Computed values

We ran AK13 on Y3ScO6 (R3) (+1.6% uniaxial strain along [0001], other dimensions held) and found that its computed lowest direct band-gap energy E_dir is 5.355 eV.
When C3H5N3O8 (Cmc2_1) (external pressure of 8 GPa) is calculated with HSE06+D3(BJ), the computed lowest direct band-gap energy E_dir is 5.455 eV.
We ran DFT (LDA) on C8H16N2O8S2 (P-1) (under uniaxial strain of -1.5% in the [001] direction, other dimensions fixed) and found that its computed lowest direct band-gap energy E_dir is 3.029 eV.
We ran PBE0 on LiNbO3-type ZnSnO3 (biaxially strained by +0.75% in the (11-20) plane) and found that its computed lowest direct band-gap energy E_dir is 3.752 eV. As measured, unstrained ZnSnO3 (R3c) has a band gap of 3.4 eV.
When SNF3 (Pnma) (external pressure of 2 GPa) is calculated with r2SCAN+D3(BJ), the computed lowest direct band-gap energy E_dir is 4.904 eV.
When SbAs5S3Se6 (Cm) (+3% uniaxial strain along [100]) is calculated with GLLB-SC, the computed lowest direct band-gap energy E_dir is 1.084 eV.
We ran mTASK on Bi4Se3Te3 (R-3m) and found that its computed lowest direct band-gap energy E_dir is 1.035 eV.
We ran DFT-HSE06 on Sc6WO12 (R-3) (-2% [1-100] uniaxial strain) and found that its computed lowest direct band-gap energy E_dir is 4.865 eV, its strain energy per atom is 2.746 meV/atom and its σ (uniaxial, tension positive) is -3.678 GPa.
When Cs2TlBiCl6 (Fm-3m) is calculated with DFT-r2SCAN, the computed lowest direct band-gap energy E_dir is 2.367 eV.
We ran WC on Ca2Ge (Fm-3m) and found that its computed lowest direct band-gap energy E_dir is 0.547 eV.
We ran GW (G0W0@HSE06) on Ag3AsO4 (R3c) (+1% uniaxial strain along [11-20]) and found that its computed lowest direct band-gap energy E_dir is 1.963 eV. When unstrained Ag3AsO4 (P-43n) is measured, the band gap is 1.55 eV (powder, diffuse reflectance).
When Sr4O2TeSe (Amm2) is calculated with DFT (LDA), the computed lowest direct band-gap energy E_dir is 1.361 eV.
We ran DFT-HSE06 on Ga4AlP3As2 (Imm2) and found that its computed lowest direct band-gap energy E_dir is 2.001 eV.
We ran DFT-HSE06 on Cs2NiBi2 (Cmcm) and found that its computed lowest direct band-gap energy E_dir is 1.302 eV.
When Fr2HfH6 (P-3m1) is calculated with RS-DDH, the computed lowest direct band-gap energy E_dir is 4.132 eV.
We ran DFT-HSE06 on Zn4SeTe2S (Cm) (+0.8% [001] uniaxial strain) and found that its computed lowest direct band-gap energy E_dir is 1.799 eV, its hole effective mass (harmonic mean over directions) is 0.345 m0, its strain energy per atom is 0.309 meV/atom and its σ (uniaxial, tension positive) is 0.565 GPa.